Calculated properties

DFT (PBEsol) gives Bi2InSe4Cl (C2/m) a mean atomic volume of 25.5 Å^3/atom.
OFR2 gives La2Pd2GeAs (P-6m2) (at 2 GPa) a mean atomic volume of 21.8 Å^3/atom.
hybrid DFT (HSE06) gives Mg₂LaYZn₄In₂ (C222) a mean atomic volume of 22.1 Å^3/atom.
WC predicts that Ag2AuSn2 (P3m1) (at 3 GPa) has a mean atomic volume of 20.9 Å^3/atom.
hybrid DFT (HSE06) gives Li<sub>2</sub>GeSe<sub>2</sub>Te (Imm2, No. 44) a mean atomic volume of 25.8 Å^3/atom.
r2SCAN+rVV10 predicts that Ti<sub>2</sub>PdTe<sub>3</sub>Se<sub>3</sub> (R3, No. 146) has a mean atomic volume of 24.9 Å^3/atom.
DFT (PBEsol) gives Ni<sub>3</sub>Sn (I4/mmm, No. 139) (ε<sub>biax</sub> = -2% in the (110) plane) a mean atomic volume of 12.2 Å^3/atom. In the lab, unstrained Ni3Sn (Fm-3m) shows a volume of 13.37 Å³/atom (diffraction).
DFT (PBEsol) predicts that SiO<sub>2</sub> (silica) (C222<sub>1</sub>, No. 20) (under an applied pressure of 4 GPa) has a mean atomic volume of 13.0 Å^3/atom. When SiO2 (C2221) at ambient pressure is measured, the volume is 15.08 Å³/atom (diffraction).
hybrid DFT (HSE06) gives Ti<sub>4</sub>PdHg (P4/mmm, No. 123) a mean atomic volume of 16.9 Å^3/atom.
hybrid DFT (HSE06) gives Cd<sub>3</sub>In<sub>3</sub>P<sub>3</sub>Se<sub>2</sub>S (Cm, No. 8) (under an applied pressure of 1 GPa) a mean atomic volume of 26.2 Å^3/atom.
DFT-LDA predicts that Ba<sub>3</sub>SnS<sub>4</sub> (Pmm2, No. 25) (under an applied pressure of 6 GPa) has a mean atomic volume of 25.4 Å^3/atom.
rev-vdW-DF2 predicts that 1T-hafnium disulfide (P-3m1, No. 164) (ε<sub>biax</sub> = +0.5% in the (0001) plane) has a mean atomic volume of 22.4 Å^3/atom.
DFT (r2SCAN) gives Y3Sc2AlN6 (C2/m) a mean atomic volume of 12.6 Å^3/atom.
DFT (r2SCAN) predicts that NaLi<sub>4</sub>NBr<sub>2</sub> (R-3m, No. 166) has a mean atomic volume of 16.5 Å^3/atom.
PET-OMat-S (machine-learned potential) gives ε-titanium monoxide (ε<sub>biax</sub> = +4.5% in the (0001) plane) a mean atomic volume of 11.2 Å^3/atom. Experimentally, unstrained TiO (Fm-3m) has a volume of 9.11 Å³/atom (diffraction).
hybrid DFT (HSE06) predicts that TiSi (Fm-3m) has a mean atomic volume of 16.2 Å^3/atom.